First-principles data

According to rVV10, Re2MoS3Se2Te [Cm] has an average volume per atom of 21 Å^3/atom.
According to OFR2, Hf2PdAg [P4/mmm] has an average volume per atom of 18 Å^3/atom.
According to HSE06, Si3CSn2 [Imm2] has an average volume per atom of 20 Å^3/atom.
At the HSE06 level, In2Te [C2/m] (remark: doubtful) shows an average volume per atom of 31 Å^3/atom.
At the r2SCAN+D3(BJ) level, D03 Cu3Al shows an average volume per atom of 12 Å^3/atom.
According to LDA, KYS2 [R-3m] has an average volume per atom of 24 Å^3/atom. Experiment gives it a volume of 25.54 Å³/atom (293 K, diffraction).
According to r2SCAN+D3(BJ)-ATM+SOC, Sb4AlN5 [I-4m2] has an average volume per atom of 17 Å^3/atom.
According to r2SCAN, PdAuO2 [C2/m] has an average volume per atom of 14 Å^3/atom.
At the HSE06 level, Y4ZrAl5 [P4/mmm] shows an average volume per atom of 22 Å^3/atom.
At the r2SCAN level, Sr2Sc2O5 [C2/m] (at p = 5 GPa) shows an average volume per atom of 14 Å^3/atom.
At the LDA level, ordered Sn0.125Ge0.875 [I-42m] shows an average volume per atom of 19 Å^3/atom.
According to PET-MAD-S 1.6 (machine-learned potential), CuHg2AlS4 [I-4] has an average volume per atom of 22 Å^3/atom.
At the TM level, BaSrZnWO6 [F-43m] shows an average volume per atom of 13 Å^3/atom.
At the TM level, ZrRh2 [Fd-3m] shows an average volume per atom of 16 Å^3/atom.
According to rVV10, HfS3 [P21/m] (+2% uniaxial strain along [100]) has an average volume per atom of 21 Å^3/atom.
At the r2SCAN level, Cd3BAsO3 [P63/mmc] shows an average volume per atom of 15 Å^3/atom.
At the EAM (force field) level, Ti2Mo [Cmcm] (remark: doubtful: it relaxed to a cell whose proportions differ from the given one's by over 8%) shows an average volume per atom of 17 Å^3/atom.
At the rev-vdW-DF2 level, ordered SnS1.5Te0.5 [P-3m1] (+1% equibiaxial strain in (0001)) shows an average volume per atom of 26 Å^3/atom.
At the B1WC level, Ba2AlTaO6 [Fm-3m] shows an average volume per atom of 12 Å^3/atom.
At the r2SCAN level, RhAu2Zn3 [P4/mmm] shows an average volume per atom of 15 Å^3/atom.
According to PET-MAD-S 1.6 (machine-learned potential), Li3MgSc4Pt4 [P-1] has an average volume per atom of 17 Å^3/atom.
According to HSE06, LaTaO4 [I41/a] has an average volume per atom of 14 Å^3/atom. Measurements on LaTaO4 (Cmc21) find a volume of 13.72 Å³/atom (diffraction).
According to r2SCAN+D3(BJ)-ATM, In2AlN3 [P63mc] has an average volume per atom of 14 Å^3/atom.
At the r2SCAN+D3(BJ) level, BiSc3S2Te4 [R3m] shows an average volume per atom of 28 Å^3/atom.